Calculated properties

formula	space group	case	observed	theory	IP [eV]
Hg3BeSe4(001) surface	I-42m, tetragonal	-	-	r²SCAN+rVV10	5.5
2H-molybdenum disulfide(0001) surface	P63/mmc, hexagonal	-	MoS2 (2H monolayer, P63/mmc): ionisation energy 6.02 eV (monolayer, UPS)	r²SCAN+rVV10	5.7
K2NiH5(111) surface	P4/mmm, tetragonal	-	-	r²SCAN	2.8
CuGaTeS	Cc	(010) surface	-	r²SCAN+rVV10	5.2
Ca2VO3(10-12) surface	P-3m1, trigonal	-	-	r²SCAN+U	2.0
SrCaSi	Pnma	(100) surface	-	r²SCAN	2.2
Ba2NiUO6(110) surface	Fm-3m, cubic	-	-	r²SCAN+U	5.4
CsKTe3(110) surface	Cmc21, orthorhombic	-	-	r²SCAN	4.5
Ca2PF(10-17) surface	R-3m, rhombohedral	-	-	r²SCAN	3.9
BaMn2F6(10-11) surface	P-31m, trigonal	-	-	r²SCAN+U	5.5
InSbSe(001) surface	Pnma, orthorhombic	-	-	r²SCAN+rVV10	5.3
α-sodium thiophosphate(101) surface	-	-	-	r²SCAN+rVV10	4.5